Computed values

MnKP (space group P4/nmm, tetragonal), at 2 GPa
functional: GGA-PBE
remark: not the ground state
atomic volume: 23.1 A^3/atom
experiment: MnKP (P4/nmm) at ambient pressure: volume 23.36 Å³/atom (diffraction)

Y4AsO4Cl (space group P2/m, monoclinic)
functional: MACE-MPA-0+D3(BJ) (machine-learned potential)
atomic volume: 17.1 A^3/atom

B6N5P (space group Cm), +1.2% biaxial strain in the (001) plane
functional: GFN1-xTB (tight binding)
atomic volume: 7.0 A^3/atom

ThO2 (space group P42/mnm)
functional: GGA-PBEsol
atomic volume: 16.9 A^3/atom
experiment: ThO2 (Fm-3m): volume 14.63 Å³/atom (diffraction)

ordered In0.5Al0.5Bi (space group P-4m2, tetragonal), +0.8% biaxial strain in the (001) plane
functional: rSCAN
atomic volume: 35.9 A^3/atom

CuCaOS (space group Pmmm, orthorhombic)
functional: GGA-PBE
atomic volume: 16.8 A^3/atom

SbGaN2 (space group P3m1, trigonal)
functional: GGA-PBEsol
atomic volume: 15.8 A^3/atom

rock-salt GeS
functional: r²SCAN
atomic volume: 19.6 A^3/atom
experiment: GeS (Pnma): volume 20.48 Å³/atom (diffraction)

InLiB2Si2 (space group P-3m1, trigonal), at 3 GPa
functional: GGA-PBE
atomic volume: 14.4 A^3/atom

wurtzite InN (space group P63mc), +2.4% biaxial strain in the (0001) plane
functional: GFN1-xTB (tight binding)
atomic volume: 17.9 A^3/atom
experiment: unstrained InN (P63mc): volume 15.39 Å³/atom (diffraction)

GeSiO4 (space group Cmmm)
functional: rigid-ion Morse (force field)
atomic volume: 8.9 A^3/atom

NbSn2O6 (space group P-3m1)
functional: MACE-MPA-0 (machine-learned potential)
remark: doubtful: it relaxed to a cell whose proportions differ from the given one's by over 8%
atomic volume: 11.9 A^3/atom

K5AuO2I2 (space group Pbam), at 4 GPa
functional: GGA-PBEsol
atomic volume: 23.9 A^3/atom
experiment: K5AuO2I2 (Pbam) at ambient pressure: volume 27.84 Å³/atom (diffraction)

BiNaRb2Cl6 (space group P4/mmm, tetragonal)
functional: LDA
atomic volume: 30.4 A^3/atom

WC-type CrC, -2% biaxial strain in the (0001) plane
functional: PW91
atomic volume: 8.1 A^3/atom

RuNiCuAl3 (space group Amm2)
functional: GGA-PBEsol
atomic volume: 12.7 A^3/atom